Q: What does PBEsol give for åkermanite (dicalcium magnesium disilicate)?
A: The bulk modulus B is 93 GPa.
Measurements on it find a bulk modulus of 93.5 GPa (powder, synchrotron X-ray diffraction).

Task: estimate the r²SCAN+rVV10 result for orthorhombic FeGe4O4 (space group Ibam) (remark: doubtful: two programs disagree under rev-vdW-DF2).
Answer: mean atomic volume 15.4 A^3/atom

Task: estimate the SevenNet-l3i5 (machine-learned potential) result for rhombohedral SrIn2As2 (space group R-3m).
Answer: lowest zone-centre optic mode frequency (negative when imaginary) 46.88 cm^-1

Q: What does PET-OMat-S+D3(BJ) (machine-learned potential) give for Ga3Al2P4As (space group R3m) (+1% biaxial strain in the (0001) plane)?
A: The mean atomic volume is 21.0 A^3/atom.

Q: What does PBE0 give for monoclinic ScAg2SbS4 (space group P2/m)?
A: The photon energy at which the absorption coefficient reaches 10 μm⁻¹ is 2.841 eV, the power reflection coefficient at 589 nm is 31.34 %, the n(589 nm) is 3.544, the Im(ñ) at 589 nm is 0.000, the n(193 nm) is 1.686 and the Im(ñ) at 193 nm is 2.589.

Task: estimate the PET-OMat-S (machine-learned potential) result for Pt5Au (space group P4/mmm).
Answer: bulk modulus B 217 GPa

Q: What does LDA give for Zr3Nb3Ir2 (space group Pmm2) (remark: doubtful: it includes the strain energy of another functional's geometry)?
A: The enthalpy of formation is -0.42 eV atom⁻¹.

Task: estimate the PET-OMAD-S (machine-learned potential) result for Sr2Zn3Al5 (space group P-4m2).
Answer: VRH shear modulus G 32.38 GPa, E_VRH 80.87 GPa, single-crystal elastic constant C11 88.16 GPa, single-crystal elastic constant C12 29.68 GPa, single-crystal elastic constant C13 39.74 GPa and single-crystal elastic constant C33 89.15 GPa